First-principles data

| Crystal | Space group | System | experiment | Method | Remark | Result |
|---|---|---|---|---|---|---|
| ordered In0.8Ga0.2Te0.8Se0.2 | Imm2, #44 | neutral In-on-Te antisite defect (site 2 of 4), 30-atom supercell | - | r²SCAN+SOC | - | density of states within about 0.4 eV of the Fermi level 0.348 states/eV per atom |
| ordered Sn0.6Ge0.1Si0.3 | P1, #1 | neutral vacant Si site (next to 1 Ge and 3 Si), 30-atom supercell, elemental reference states | - | MACE-MPA-0 (machine-learned potential) | doubtful: a label or description may not fit the structure that was computed | formation energy 0.72 eV |
| MgCd2CuO4 | Cmmm, #65 | - | - | SOGGA | - | volume 11.7 Å³/atom |
| PtZn7 | Fm-3m, #225 | - | - | hybrid DFT (HSE06) | - | density of states within about 0.4 eV of the Fermi level 0.190 states/eV per atom |
| Np2Pd2In | P4/mbm, #127 | (100)-oriented surface, t_film = 3.8 Å | - | DFT-LDA | not the ground state | surface energy 1.64 J/m2 |
| RuCo3Cu | R3m, #160 | (11-20)-oriented surface, t_film = 5.1 Å | - | PET-OMat-S (machine-learned potential) | - | surface energy 2.26 J/m2 |
| AlSiS3 | P-31m, #162 | - | - | DFT-LDA | - | formation energy -0.91 eV/atom |
| CoNi3Cu2Al6 | Amm2 | Si substituting for Al (next to 6 Al, 2 Cu and 6 Ni), 1 in 12 | - | hybrid DFT (HSE06) | - | density of states within about 0.4 eV of the Fermi level 0.242 states/eV per atom |
| Sc2Ag2C | - | (11-20) thin film, ≈10-Å-thick layer with the outermost Sc substituted by Mg, indices in the ordered crystal's lattice basis | - | hybrid DFT (HSE06) | - | computed band gap 0.00 eV |
| Mg2Ga2Al3 | C2/m, #12 | (100)-oriented surface, t_film = 14.2 Å | - | mBEEF | - | computed band gap 0.00 eV |
| 2H-MoS2 | - | Li incorporated on the Mo sublattice, site fraction 1/8 | - | r²SCAN+rVV10 | - | substitution energy 4.61 eV |
| AlB2-type MnB2 | P6/mmm | - | ordered moment = 2.6 μB (for Mn, 77 K) | rVV10 | - | density of states within about 0.4 eV of the Fermi level 0.280 states/eV per atom; largest spin moment on one atom 2.332 μB |
| Al2S3 | R-3c, #167 | - | Al2S3 (P61): formation enthalpy = -172.9 kcal/mol (298 K, combustion microbomb calorimetry) | DFT (r2SCAN) | - | formation energy -1.22 eV/atom |
| Li2WO4(IV) | - | (001)-oriented surface, t_film = 12.5 Å | - | hybrid DFT (HSE06) | - | mean distance to the nearest neighbour 1.853 Å; distance between the film's outermost nuclei 12.01 Å; shortest distance between two atoms 1.766 Å |
| CuCrS2 | R3m, #160 | (11-20)-oriented surface, t_film = 3.5 Å | CuCrS2 (R3m): band gap = 0.83 eV (nanostructure, UV-vis-NIR absorption) | AM05 | - | computed band gap 0.00 eV |
| RbGeF2Cl | P21/m, #11 | neutral vacant Rb site, 40-atom supercell, elemental reference states | - | r²SCAN+rVV10 | - | formation energy 5.15 eV |